Crystal  Space group  System  Theory  Remark  Computed band gap [eV]  experiment
FrGaO2  No. 122  (001) in-plane biaxial strain of -2.4%  HSE12  -  5.10  -
Li2InRhO4  No. 10  -  HSE  -  3.25  -
SrTe  No. 194  -  rVV10  -  1.83  SrTe (Fm-3m): smallest direct gap 3.6 eV (optical spectroscopy)
Sc2SSe2  No. 12  -  r²SCAN  -  1.01  -
W2Nb2CN3  No. 38  -  HISS  -  0.00  -
ZrMo4VN6  No. 146  -  vdW-DF2  -  0.00  -
Mg3ZnTe4  No. 215  -  r2SCAN+D3(BJ)-ATM  -  2.44  -
SiGe  No. 187  -  HSEsol  -  0.85  Si0.5Ge0.5 (alloy, amorphous): optical gap 1.45 eV (film, hydrogenated a-Si,Ge:H, about 50 at.% Ge, glow discharge, Tauc plot)
Sc3LaAl8  No. 156  -  HSE  -  0.00  -
NiAgTe  No. 216  -  r²SCAN  -  0.00  -
InGaSb2  Pmn21  -  HSE  -  0.32  Ga0.5In0.5Sb (alloy, F-43m): band gap 0.34 eV
GaB2P3  No. 156  (0001) in-plane biaxial strain of -0.8%  HSE  -  0.55  -
Ni2PbO4  No. 227  -  HISS  doubtful  1.82  -
Ta2Sn  No. 194  fixed Ta2Al cell  LDA (VWN)  -  0.00  -
Mg3Zn2Te5  I-4m2  +0.75% uniaxial strain along [001]  HSE12s  -  2.66  -
Mg2NiCu3  No. 166  fixed Mg2IrCu3 cell  HSE  -  0.00  -